Calculated properties

orthorhombic LaHfO2N in Ima2; HSE06 hybrid DFT; calculated band gap Eg 3.54 eV; vs measured: LaHfO2N (Pnma): band gap 3.35 eV
rhombohedral Ac3SbSe3 in R3c; HSEsol; calculated band gap Eg 1.23 eV
Hf3InN in Pm-3m; r2SCAN meta-GGA; calculated band gap Eg 0.00 eV
MgTi2TaN5 in Cm; DFT (PBEsol); calculated band gap Eg 0.56 eV
AgRhTe4 in P21/c; HSE06 hybrid DFT; calculated band gap Eg 0.00 eV
BeCN2 in Cmm2; r2SCAN meta-GGA; calculated band gap Eg 2.48 eV
defect chalcopyrite CdAl2S4 in I-4; r2SCANh; calculated band gap Eg 3.98 eV; vs measured: band gap 4.2 eV (tetragonal, approximate)
hexagonal Ca2Be3SiAs2 in P63/mmc; r2SCAN meta-GGA; calculated band gap Eg 0.00 eV